trigonal Cs3Sb2Cl9 (P321): theory against experiment

### Band gap
| source | value | notes |
|---|---|---|
| HSE06+D3 | 2.87 eV | calculated |
| PBE | 2.44 eV | calculated |
| r2SCAN0, on the r2SCAN+rVV10 structure | 3.70 eV | calculated |
| r²SCAN | 2.54 eV | calculated |
| LDA | 2.02 eV | calculated |
| BLYP | 2.43 eV | calculated |
| HSE06 | 3.05 eV | calculated |
| PBEsol | 2.17 eV | calculated |
| CAM-B3LYP, on the r2SCAN+rVV10 structure | 5.48 eV | calculated |
| r2SCAN+D4 | 2.50 eV | calculated |
| PBE0 | 3.73 eV | calculated |
| vdW-DF-cx | 2.27 eV | calculated |
| HSE06, corrected for spin-orbit coupling | 2.78 eV | calculated |
| r2SCAN-L | 2.46 eV | calculated |
| lab | 2.86 eV | optical gap, single crystal, 295 K, UV-vis absorption edge |
| lab | 2.96 eV | powder, diffuse reflectance |

### Lattice constant c
| source | value | notes |
|---|---|---|
| AM05 | 9.384 Å | calculated |
| r²SCAN | 9.362 Å | calculated |
| PBEsol | 9.221 Å | calculated |
| RPBE | 9.834 Å | calculated |
| BLYP | 9.692 Å | calculated |
| LAK | 9.344 Å | calculated |
| PBE | 9.489 Å | calculated |
| SCAN | 9.309 Å | calculated |
| revPBE | 9.784 Å | calculated |
| lab | 9.345 Å | diffraction |

### Volume
| source | value | notes |
|---|---|---|
| r2SCAN+D4 | 32.99 Å³/atom | calculated |
| HSE06 | 35.43 Å³/atom | calculated |
| HSE06+D3 | 32 Å³/atom | calculated |
| LDA | 29.65 Å³/atom | calculated |
| vdW-DF-cx | 32.67 Å³/atom | calculated |
| PBEsol | 32.5 Å³/atom | calculated |
| optB86b-vdW | 32.23 Å³/atom | calculated |
| LAK | 33.26 Å³/atom | calculated |
| PBE0 | 35.51 Å³/atom | calculated |
| B3LYP | 37.81 Å³/atom | calculated |
| r²SCAN | 33.85 Å³/atom | calculated |
| RPBE | 40.89 Å³/atom | calculated |
| PBE | 36.24 Å³/atom | calculated |
| rVV10 | 32.29 Å³/atom | calculated |
| lab | 33.68 Å³/atom | diffraction |

### Lattice constant a
| source | value | notes |
|---|---|---|
| BLYP | 8.19 Å | calculated |
| SCAN | 7.596 Å | calculated |
| revPBE | 8.187 Å | calculated |
| AM05 | 7.892 Å | calculated |
| LAK | 7.586 Å | calculated |
| RPBE | 8.199 Å | calculated |
| PBE | 7.823 Å | calculated |
| r²SCAN | 7.664 Å | calculated |
| PBEsol | 7.525 Å | calculated |
| lab | 7.633 Å | diffraction |